Computed values

LuK3H2F4 (space group No. 12) by DFT-HSE06 => average distance from the Lu site to its 6 nearest neighbors 2.135 Å
ZnCdCaSi2 (space group No. 119) by WC => N(E) within ~0.2 eV of EF 0.303 states/eV per atom
LuKTe2 (space group No. 194) by BEEF-vdW => cell volume per atom 35.9 Å3/atom
Ga2In4N3As3 (space group No. 156), +2.25% (0001) biaxial strain, out-of-plane dimension fixed by DFT-PBEsol => theoretical E_gap 0.00 eV
Na2AlNiO4 (space group P2/m), at 6 GPa by DFT-PBEsol (remark: not the ground state) => magnetic moment per atom 0.00 μ_B/atom
AgSbTe2 (space group No. 166) by DFT-PBEsol => density ρ 7.466 g/cm^3, nearest-neighbor distance averaged over all atoms 2.966 Å, a 4.280 Å, length of lattice vector c 20.39 Å, shortest distance between silver and a neighbouring atom 2.931 Å [experiment: a = 4.295, c = 21.073 Å (neutron powder diffraction); AgSbTe2 (Fm-3m): density = 7.12 g/cm³ (composition possibly Ag19Sb29Te52)]
Pd7Ge (space group No. 225) by PET-OMat-S (machine-learned potential) => Voigt–Reuss–Hill shear modulus 34.10 GPa, polycrystalline Young's modulus (Hill) 95.53 GPa, elastic constant C11 179.6 GPa, elastic constant C12 150.8 GPa, elastic constant C44 59.99 GPa, VRH Poisson's ratio 0.401
CuAg3Co3 (space group No. 8) by DFT-PBEsol => magnetic moment per atom 0.72 μ_B/atom